Calculated properties

SrN2 (space group #15) by DFT-r2SCAN → normalized volume derivative of the magnetic moment, (V/M)(dM/dV) 0.62, bulk modulus 67.1 GPa; vs measured: SrN2 (I4/mmm): bulk modulus 78 GPa (298 K, synchrotron powder XRD in a diamond-anvil cell)
La2Sc2CBi2 (space group #139) by r2SCAN+rVV10 → normalized volume derivative of the magnetic moment, (V/M)(dM/dV) 3.04, bulk modulus 71.2 GPa